## 3R-MoS2 in R3m
rVV10 results
volume: 18 Å³/atom
lab value: volume = 17.61 Å³/atom (diffraction)

## TiGeO4 in P-42_1m, 2 + 2 superlattice
r2SCAN results
median energy of the optical transitions: 7.008 eV

## NiRuAl3 intermetallic in Cmmm, 1 + 1 superlattice
PBEsol results
density of states within about 0.4 eV of the Fermi level: 0.453 states/eV per atom

## BaSb2 (barium antimonide) in P2_1/m
r2SCAN results
mean distance from Ba to its 10 nearest neighbours: 3.685 Å

## orthorhombic PtSi in Pnma
LAK results
remark: doubtful: it includes the strain energy of another functional's geometry
energy of formation: -0.6 eV/atom
lab value: formation enthalpy = -120 kJ/mol (298.15 K)

## LiNbO3-type LiTaO3
PBEsol results
remark: doubtful
hole mass (harmonic mean over directions): 1.801 m_e

## Ta2Cu3Ni3 intermetallic in P-6m2
r2SCAN results
density: 11.98 g/cm³
mean distance to the nearest neighbour: 2.558 Å
lattice constant a: 5.248 Å
lattice constant c: 4.234 Å
mean distance from Ta to its 12 nearest neighbours: 2.627 Å

## MgMnSe2 (magnesium manganese selenide) in P4/mmm, 1 + 1 superlattice
AM05 results
remark: not the ground state
volume: 20 Å³/atom

## PdCuSe4 in P2/m
PBEsol results
bulk modulus: 48 GPa

## Nb2SiB in P6_3/mmc
SCAN results
energy of formation: -0.6 eV/atom

## Ga2Se2Te in I41md
B3LYP results
median energy of the optical transitions: 6.085 eV

## tetragonal Pt2Si
PBEsol results
transverse speed of sound in a polycrystal: 2.136 km/s
elastic Debye temperature: 288.6 K

## NbSeS in P3m1, 1 + 1 superlattice
HSE06+D3(BJ) results
density of states within about 0.4 eV of the Fermi level: 0.444 states/eV per atom

## MgMnW2O8 (magnesium manganese tungsten oxide) in P-1, 2 + 2 superlattice
r2SCAN results
remark: not the ground state
energy of formation: -2.5 eV/atom

## Mg3Cd3SeSTe4 in Cm, 1 + 1 superlattice
revTPSS results
remark: doubtful: it includes the strain energy of another functional's geometry
energy of formation: -0.7 eV/atom

## Cr4Mn6AlIn intermetallic in P4/mmm, 1 + 1 superlattice
HSE06 results
density of states within about 0.4 eV of the Fermi level: 0.267 states/eV per atom

## AgRuRh2Co2 intermetallic in Pmm2, 1 + 1 superlattice
PET-OMat-S (machine-learned potential) results
energy of formation: 0.2 eV/atom

## Hf2Ni3CuGa2 intermetallic in P3m1
PET-OMat-S (machine-learned potential) results
energy of formation: -0.5 eV/atom

## ErPdAsP in P4/nmm
PBEsol+U results
remark: doubtful: the run may have ended in a false, metastable or unconverged electronic or spin state
volume: 19 Å³/atom

## scheelite-type BaWO4 in I41/a
PBEsol results
remark: doubtful
mean electron mass: 1.57 m_e

## ZnCN2 in R-3m
PBEsol results
bulk modulus: 124 GPa

## Cu2Zn2Ge (copper zinc germanide) in P-3m1
HSE06 results
computed band gap: 0.0 eV

## AuCuAgS2 (gold copper silver sulfide) in P4/mmm, 1 + 1 superlattice
PBEsol results
volume: 18 Å³/atom

## Mo2Ag2CuAl3 intermetallic in P4mm
PET-MAD-S 1.6 (machine-learned potential) results
shear modulus (Hill average): 48.33 GPa
Young's modulus (Hill average): 130.9 GPa
elastic constant C11: 197.5 GPa
elastic constant C12: 147.3 GPa
elastic constant C13: 109.4 GPa
elastic constant C33: 221.4 GPa